Calculated properties

MgSiN₂ (space group R-3m) / PBE / V/N 8.6 Å³ per atom
Al₄GaInN₆ (space group Cm), neutral Cuᵢ, 36-atom cell, chemical potentials of the pure elements / MACE-MPA-0 (machine-learned potential) / E_form 4.06 eV
ordered In₀.₅Ga₀.₅N (11-20) surface (space group P3m1), t_film = 6.7 Å / WC / calculated bandgap 1.02 eV [measured: In0.5Ga0.5N (alloy, wurtzite, P63mc): band gap 1.75 eV (film, 295 K, optical absorption)]
LaZnKH₆ (space group P3m1), neutral V_K, 54-atom cell, chemical potentials of the pure elements / PBEsol / E_form 2.02 eV
SnGeS₂Se₂ (space group Pm) / PBE+D3(BJ) (remark: doubtful: the gap is so narrow that the bands may be inverted) / directionally averaged hole effective mass (harmonic mean) 0.578 m_0
ordered Mg₀.₅Cd₀.₅S (space group R-3m), neutral Mg_Cd, 28-atom cell, chemical potentials of the pure elements / MACE-MPA-0 (machine-learned potential) / E_form -1.87 eV
ordered Sc₀.₂₅Al₀.₇₅N (11-20) surface (space group P3m1), t_film = 8.0 Å / r²SCAN / valence band maximum below the vacuum level 5.08 eV
KSbSe₂ (001) surface (space group P2/c), t_film = 6.3 Å / PBE / valence band maximum below the vacuum level 4.89 eV
GaIn₂BaNaP₄ (space group P-42m) / PBE / ρ 3.762 g/cm³ / mean distance to the closest neighbouring atom 2.646 Å / cell length a 6.504 Å / lattice constant c 6.090 Å / mean In–neighbor distance (4 nearest neighbors) 2.780 Å / mean Ga–neighbor distance (4 nearest neighbors) 2.546 Å
In3PAs2 (space group C2), (100) surface, 6.3 Å film / LDA / valence band maximum below the vacuum level 5.14 eV
spinel In₂NiO₄ / PET-OMat-S (machine-learned potential) / bulk modulus 137 GPa
MgS (space group P63mc), (10-10) surface, 3.5 Å film / PBE / valence band maximum below the vacuum level 4.74 eV
V₂Mn₂O₇ (space group C2/m) / PBEsol / cell length a 6.241 Å / unit-cell parameter b 8.631 Å / lattice constant c 5.009 Å / ρ 4.066 g/cm³ / mean distance to the closest neighbouring atom 1.795 Å / conventional unit-cell parameter β 101.4 degrees [measured: a = 6.713, b = 8.725, c = 4.969 Å (beta, monoclinic, diffraction, on the paper's own axes), density 3.8 g/cm³ (thortveitite type, X-ray)]
Pt₃PdS₃Te (space group Pm), Fe_Pt (next to 2 S and 2 Te), 16.7% Fe-doped / PBEsol (remark: doubtful: the moment doesn't fit the electron count, so bands are partly filled on this k-mesh) / net spin magnetisation per cell 3.719 μ_B / maximum local spin moment 2.740 μ_B
Sn₂ZrS₆ (space group C2/m), sheet, 2 layers thick / r2SCAN+D3(BJ) / CBM depth below vacuum 5.65 eV
Mg₂SiGeO₆ (space group Cm), neutral V_O (next to 1 Ge and 2 Mg), simulation box of 30 atoms / PBE / average outward movement of the atoms coordinating the defect site 0.012 Å / maximum host-atom displacement Δr_max 0.239 Å